At the PBE+U level, Mn2CsF6 (Imma) shows a highest magnetic moment on any atom of 4.15 Bohr magnetons, a μ_0M_s of 0.66 T and an energy by which FM order is favored over the best competing order of 6 meV per magnetic atom.
When MnO2 (rutile, P42/mnm) is measured, the ordered moment is 2.34 μB (for Mn, neutron scattering). According to PBE, ramsdellite MnO2 has a highest magnetic moment on any atom of 2.29 Bohr magnetons, a μ_0M_s of 0.00 T and an energy by which FM order is favored over the best competing order of -90.1 meV per magnetic atom.
As measured, MnRh2Ge (Fm-3m) has a saturation moment per atom of 1.07 μB (L21, spontaneous magnetisation at 4.2 or 5 K). According to r2SCAN+rVV10, Heusler MnRh2Ge (Fm-3m) has a highest magnetic moment on any atom of 3.85 Bohr magnetons, a μ_0M_s of 1.07 T, a magnitude of the spin polarisation of the Fermi-level density of states of 83 % and an energy by which FM order is favored over the best competing order of 47 meV per magnetic atom.
At the r2SCAN+U level, Mn3Sr2O8 (C2/m) (remark: the magnetic order is undecided) shows a highest magnetic moment on any atom of 2.66 Bohr magnetons, a μ_0M_s of 0.64 T and an energy by which FM order is favored over the best competing order of 0.0 meV per magnetic atom.
At the r2SCAN+U level, VMgICl3 (P3m1) shows a highest magnetic moment on any atom of 2.52 Bohr magnetons, a μ_0M_s of 0.00 T and an energy by which FM order is favored over the best competing order of -26 meV per magnetic atom.
According to r2SCAN, AlMn5Ge2B (Cmcm) has a highest magnetic moment on any atom of 2.88 Bohr magnetons, a μ_0M_s of 1.41 T, a magnitude of the spin polarisation of the Fermi-level density of states of 52 % and an energy by which FM order is favored over the best competing order of 17 meV per magnetic atom.
At the r2SCAN level, IrRhGdSi2 (P4/nmm) shows a highest magnetic moment on any atom of 7.13 Bohr magnetons, a μ_0M_s of 0.00 T, a magnitude of the spin polarisation of the Fermi-level density of states of 0.0 % and an energy by which FM order is favored over the best competing order of -31 meV per magnetic atom.
According to r2SCAN, UScO4 (P2_1/c) has a highest magnetic moment on any atom of 0.88 Bohr magnetons, a μ_0M_s of 0.00 T and an energy by which FM order is favored over the best competing order of -1 meV per magnetic atom.
According to r2SCAN+U, FeTlO2 (Ima2) has a highest magnetic moment on any atom of 3.69 Bohr magnetons, a μ_0M_s of 0.00 T and an energy by which FM order is favored over the best competing order of -304 meV per magnetic atom.
According to r2SCAN, PdFe6LiN2 (Cm) has a highest magnetic moment on any atom of 3.07 Bohr magnetons, a μ_0M_s of 1.77 T, a magnitude of the spin polarisation of the Fermi-level density of states of 69 % and an energy by which FM order is favored over the best competing order of 29.6 meV per magnetic atom.
At the r2SCAN level, CoMnF6 (R-3) shows a highest magnetic moment on any atom of 2.69 Bohr magnetons, a μ_0M_s of 0.00 T and an energy by which FM order is favored over the best competing order of -21 meV per magnetic atom.
At the r2SCAN+U level, MnMgNa2O4 (P2/m) shows a highest magnetic moment on any atom of 2.68 Bohr magnetons, a μ_0M_s of 0.00 T and an energy by which FM order is favored over the best competing order of -2 meV per magnetic atom.
At the r2SCAN+U level, Mn2Cd3O5 (C2/m) shows a highest magnetic moment on any atom of 4.25 Bohr magnetons, a μ_0M_s of 0.00 T and an energy by which FM order is favored over the best competing order of -19 meV per magnetic atom.
At the r2SCAN level, VBa3O5 (I4/mcm) (remark: the magnetic order is undecided) shows a highest magnetic moment on any atom of 0.70 Bohr magnetons, a μ_0M_s of 0.00 T and an energy by which FM order is favored over the best competing order of 0.0 meV per magnetic atom.
According to HSE06, K2CoO3 (Cmcm) has a highest magnetic moment on any atom of 2.09 Bohr magnetons, a μ_0M_s of 0.00 T and an energy by which FM order is favored over the best competing order of -31 meV per magnetic atom.
At the HSE06 level, Cs2Mn3S4 (Ibam) shows a highest magnetic moment on any atom of 4.30 Bohr magnetons, a μ_0M_s of 0.00 T and an energy by which FM order is favored over the best competing order of -181 meV per magnetic atom.